Simulation summary

At the optPBE-vdW level, RbNiPF6 (P3) shows a largest spin moment on one atom of 1.606 μB.
At the LDA+U level, Cs2Ni2CoS4 (Fmmm) shows a largest spin moment on one atom of 1.123 μB.
According to r2SCAN+rVV10, MnCs2Cl5Br (I4mm, No. 107) has a largest spin moment on one atom of 3.036 μB.
At the HSE06 level, Cd3Mn2SeTe4 (I-4m2) (on the lattice of Cd3Zn2SeTe4) shows a largest spin moment on one atom of 4.514 μB.
According to TPSSh, RuLaBa2O6 (P-1, No. 2) (remark: not the ground state) has a largest spin moment on one atom of 2.067 μB. Experiment gives it an ordered moment of 1.96 μB (powder, for Ru, neutron diffraction).
According to Hartree-Fock, NbFeO4 (Pnc2, No. 30) (on the lattice of ScNbO4) has a largest spin moment on one atom of 4.657 μB.
At the TASK level, wolframite-type MoNiO4 (-3% biaxial strain in the (001) plane) (remark: not the ground state) shows a largest spin moment on one atom of 1.662 μB. When unstrained MoNiO4 (C2/m) is measured, the ordered moment is 1.62 μB (for Ni, 1.5 K, neutron powder diffraction).
According to PBEsol+U, CuAgAsO4 (I-4, No. 82) has a largest spin moment on one atom of 0.670 μB.
At the HSE12s level, 1T-VSe2 shows a largest spin moment on one atom of 1.792 μB.
According to rMGGAC, CaMn3O6 (R3) has a largest spin moment on one atom of 4.441 μB.
According to LDA, Ga2MnSe4 (I-42m, No. 121) has a largest spin moment on one atom of 4.000 μB. In experiments on Ga2MnSe4 (I-4), the ordered moment is 4.8 μB (for Mn, neutron powder diffraction at 4.2 and 3 K).
According to HSE06, Cs2BaMnBr6 (P-3m1) has a largest spin moment on one atom of 4.680 μB.
According to rev-vdW-DF2, Mg2VI6 (P-31m) has a largest spin moment on one atom of 2.577 μB.
At the PBEsol level, V2CuO6 (P-1, No. 2) (-1% uniaxial strain along [001]) shows a largest spin moment on one atom of 0.560 μB, an energy relative to the unstrained cell of 0.222 meV/atom and a uniaxial stress, positive in tension of -0.550 GPa. In experiments on unstrained V2CuO6 (triclinic, P-1), the ordered moment is 0.7 μB (for Cu, 0 K, powder neutron diffraction with NMR extrapolation).
According to WC, Zn3MnTe4 (P-42m, No. 111) has a largest spin moment on one atom of 4.095 μB.
At the WC level, GdNaSe2 (R-3m, No. 166) shows a largest spin moment on one atom of 6.924 μB.